Computed values

Ta$_2$TiMoSi$_4$ in Pmm2, -1% uniaxial strain along [010] | TM | N(E) within ~0.2 eV of E$_F$ 0.436 states/eV per atom
TiCrP in P-62m, +2.4% biaxial strain in the (0001) plane | HSE06 hybrid DFT | N(E) within ~0.2 eV of E$_F$ 0.295 states/eV per atom | E$_{strain}$ 20.53 meV per atom | half-trace of the in-plane stress tensor (compression negative) 10.62 GPa
WAs2 in C2/m | SCAN+rVV10 | N(E) within ~0.2 eV of E$_F$ 0.403 states/eV per atom
ScAg$_5$ in C2/m, +2% biaxial strain in the (010) plane, other dimensions held | DFT (PBEsol) | N(E) within ~0.2 eV of E$_F$ 0.479 states/eV per atom | E$_{strain}$ 8.996 meV per atom | half-trace of the in-plane stress tensor (compression negative) 3.930 GPa
YAgO3 in R-3c | DFT-LDA | N(E) within ~0.2 eV of E$_F$ 0.205 states/eV per atom
FeCo$_4$Pt in P6/mmm, +1.5% shear strain between [0001] and [11-20] | optB88-vdW | N(E) within ~0.2 eV of E$_F$ 0.854 states/eV per atom | electron spin polarization in an energy window around E$_F$ -68.36 % | maximum local spin moment 2.656 μ_B
Cu2In2SnSb in R3m | optB86b-vdW (remark: doubtful) | N(E) within ~0.2 eV of E$_F$ 0.347 states/eV per atom
MnBi$_2$FeO$_6$ in R$\bar{3}$ | DFT-LDA | N(E) within ~0.2 eV of E$_F$ 0.441 states/eV per atom | electron spin polarization in an energy window around E$_F$ -99.76 % | maximum local spin moment 3.491 μ_B
WC-type TaC | DFT-LDA | N(E) within ~0.2 eV of E$_F$ 0.790 states/eV per atom | avg. Fermi velocity v$_F$ 3.834 10⁵ m/s
La$_4$RuAg$_2$ in C2/m, at 6 GPa | optB88-vdW | N(E) within ~0.2 eV of E$_F$ 0.792 states/eV per atom
Ta$_2$V$_3$Rh in R$\bar{3}$m | HSE06 hybrid DFT | N(E) within ~0.2 eV of E$_F$ 0.747 states/eV per atom | polycrystalline shear modulus in the Voigt-Reuss-Hill approximation 85.17 GPa | Hill Young's modulus E$_H$ 228.7 GPa | C$_{11}$ 350.4 GPa | C$_{12}$ 189.0 GPa | C$_{13}$ 171.9 GPa
TiNiSi$_2$ in Cmcm | r2SCAN meta-GGA | N(E) within ~0.2 eV of E$_F$ 0.257 states/eV per atom | polycrystalline shear modulus in the Voigt-Reuss-Hill approximation 80.75 GPa | Hill Young's modulus E$_H$ 207.1 GPa | Poisson's ratio from the Hill-averaged bulk and shear moduli 0.283 | isotropic aggregate V$_P$ 7.308 km/s | polycrystalline shear wave velocity 4.022 km/s
NbSn$_2$Te$_6$ in C2/m | rev-vdW-DF2 | N(E) within ~0.2 eV of E$_F$ 0.718 states/eV per atom
Ni$_5$SnP in P4/mmm | r2SCAN+rVV10 | N(E) within ~0.2 eV of E$_F$ 0.564 states/eV per atom
Fe$_3$TlGe$_2$ in P6/mmm | rMS-RPBEl (remark: not the ground state) | N(E) within ~0.2 eV of E$_F$ 0.550 states/eV per atom | electron spin polarization in an energy window around E$_F$ -8.88 % | maximum local spin moment 1.857 μ_B
Zr3Pd3Al2Ga in Amm2 | DFT-LDA | N(E) within ~0.2 eV of E$_F$ 0.454 states/eV per atom
ZnSbAs in P3m1, on the lattice of HgSbAs | DFT-LDA | N(E) within ~0.2 eV of E$_F$ 0.385 states/eV per atom
SnTi$_3$C$_2$Se$_2$ in P3m1, at 6 GPa | DFT (PBEsol) | N(E) within ~0.2 eV of E$_F$ 0.349 states/eV per atom
RuCo4Ni3 in Pmm2 | BLYP | N(E) within ~0.2 eV of E$_F$ 1.238 states/eV per atom | electron spin polarization in an energy window around E$_F$ -34.80 % | maximum local spin moment 1.677 μ_B
Ba2PdNiSb2 in P-6m2 | DFT (PBEsol) | N(E) within ~0.2 eV of E$_F$ 0.893 states/eV per atom | electron spin polarization in an energy window around E$_F$ -10.64 % | polycrystalline shear modulus in the Voigt-Reuss-Hill approximation 21.53 GPa | Hill Young's modulus E$_H$ 57.39 GPa | C$_{11}$ 100.8 GPa | C$_{12}$ 69.79 GPa
PtV2Ge4 in R-3m, on the lattice of PtNi2Ge4 | r2SCAN meta-GGA | N(E) within ~0.2 eV of E$_F$ 0.542 states/eV per atom | electron spin polarization in an energy window around E$_F$ 79.54 % | maximum local spin moment 1.895 μ_B
Fe$_7$Ni$_2$ in P$\bar{3}$m1, +2.4% biaxial strain in the (0001) plane | HSE06 hybrid DFT | N(E) within ~0.2 eV of E$_F$ 0.278 states/eV per atom | electron spin polarization in an energy window around E$_F$ -19.81 % | maximum local spin moment 3.228 μ_B
PuRu in Pm$\bar{3}$m, +1.6% uniaxial strain along [110] | DFT (PBEsol) (remark: doubtful) | N(E) within ~0.2 eV of E$_F$ 2.452 states/eV per atom | avg. Fermi velocity v$_F$ 1.689 10⁵ m/s | electron spin polarization in an energy window around E$_F$ 79.57 % | maximum local spin moment 4.427 μ_B | E$_{strain}$ -0.018 meV per atom | tension-positive uniaxial stress 0.247 GPa
BaRh3Zn2 in P6/mmm, -3.6% biaxial strain in the (0001) plane | DFT (PBEsol) (remark: doubtful: the average over energy may be far from the value at the Fermi level itself, and can even change the other way) | N(E) within ~0.2 eV of E$_F$ 1.173 states/eV per atom
Sn$_2$Si$_7$C in R3m | TASK | N(E) within ~0.2 eV of E$_F$ 0.060 states/eV per atom
Co2Pt2Cu3 in C2/m, +0.75% biaxial strain in the (001) plane | HSE06 hybrid DFT | N(E) within ~0.2 eV of E$_F$ 0.300 states/eV per atom | electron spin polarization in an energy window around E$_F$ -24.78 % | maximum local spin moment 2.344 μ_B
NiAgIr$_3$ in Cm | vdW-DF3-opt1 | N(E) within ~0.2 eV of E$_F$ 1.243 states/eV per atom
MnFe2Si in Fm-3m, -2% biaxial strain in the (001) plane | PBEsol+SOC | N(E) within ~0.2 eV of E$_F$ 0.844 states/eV per atom | maximum local spin moment 2.357 μ_B | maximum absolute m$_{orb}$ over all atomic sites 0.010 μ_B
Au$_6$InAl in P4/mmm, on the lattice of Pt6InAl | r2SCAN meta-GGA | N(E) within ~0.2 eV of E$_F$ 0.271 states/eV per atom
V$_3$Nb$_3$Ge$_2$Si in P$\bar{6}$2m | DFT (PBEsol) | N(E) within ~0.2 eV of E$_F$ 0.886 states/eV per atom | electron spin polarization in an energy window around E$_F$ -27.49 % | maximum local spin moment 0.776 μ_B
TmMn2Ge2 in I4/mmm, +1.5% biaxial strain in the (110) plane | HSE03 | N(E) within ~0.2 eV of E$_F$ 0.362 states/eV per atom | electron spin polarization in an energy window around E$_F$ -45.94 % | maximum local spin moment 3.696 μ_B; vs measured: unstrained TmMn2Ge2 (I4/mmm): ordered moment 6.63 μB (polycrystal, for Tm, 2 K, neutron powder diffraction)
YPtAlGe in Cmcm, -4.5% biaxial strain in the (001) plane, other dimensions held | BEEF-vdW | N(E) within ~0.2 eV of E$_F$ 0.439 states/eV per atom | E$_{strain}$ 65.07 meV per atom | half-trace of the in-plane stress tensor (compression negative) -12.99 GPa